- molybdenum monophosphide (MoP) in P6̄m2, -0.8% biaxial strain in the (0001) plane: rSCAN average DOS within approximately ±0.4 eV of the Fermi level 0.366 states/eV per atom
- InAlN2, (11-20) film, about 8 Å thick (on the ordered crystal's own axes), with Sc for the outermost In: PBEsol calculated lowest direct bandgap 1.694 eV
- HfO2 in P42/nmc, (100) surface, 5.4 Å film: rev-vdW-DF2 VBM depth below vacuum 4.9 eV
- Y6Fe3Cu in P-3: PBEsol net spin moment 0.1 μB/atom
- zinc-blende AlP in F-43m, (110) surface, 5.8 Å film: PBEsol specific surface energy 1.1 J m⁻²
- (101̄0) HfNbAlC surface in P3̄m1, slab thickness = 5.5 Å: PET-OMAD-S (machine-learned potential) specific surface energy 2.4 J m⁻²
- (111) fluorite-type cobalt disilicide surface in Fm3̄m, slab thickness = 9.2 Å: PET-MAD-S 1.6 (machine-learned potential) specific surface energy 1.5 J m⁻²
- (110) Ta₃MoCo₂ surface in Fmm2, slab thickness = 4.2 Å: PBEsol specific surface energy 3.1 J m⁻²
- SnGe₂O₆ in C2/c: HSE06 calculated lowest direct bandgap 4.093 eV
- Cu₂AlGaO₄ in P3̄m1, Zn_Cu, 1-in-8 replacement: HSE06 calculated widest band gap in the vicinity of the Fermi level 1.532 eV, calculated energy gap between occupied and unoccupied states 0.567 eV, maximum local spin moment 0.188 μB [measured: undoped CuAl0.5Ga0.5O2 (alloy, R-3m): band gap 2.84 eV (optical absorption)]
- Co2PAs in Pmn21, (010) surface, 5.2 Å film: PBEsol average DOS within approximately ±0.2 eV of the Fermi level 1.001 states/eV per atom
- 3R-NbSe2 in R3m, sheet, 3 layers: MS2 work function 5.7 eV [measured: NbSe2 (P63/mmc): work function 5.9 eV]